DFT results

In the lab, unstrained Cr2B (I4/mcm) shows a volume of 9.67 Å³/atom (diffraction). Within DFT-HSE06, orthorhombic Cr2B ((001) in-plane biaxial strain of +1.2%) is found to have an average volume per atom of 9 Å³/atom.

Within r2SCAN+D3(BJ), monoclinic Zr2NbSe3Te2S [Cm] is found to have a Nb-site bond length averaged over the 6 nearest neighbours of 2.688 angstrom.

Within DFT-HSE06, tetragonal Sn2CrO6 [P42/mnm] (-2.4% [110] uniaxial strain) is found to have a total magnetic moment per atom of 0.2 μB/atom.

Within DFT-PBEsol, layered LiCrO2 [R-3m] (-0.8% uniaxial strain along [0001]) (remark: not the ground state) is found to have a total magnetic moment per atom of 0.8 μB/atom.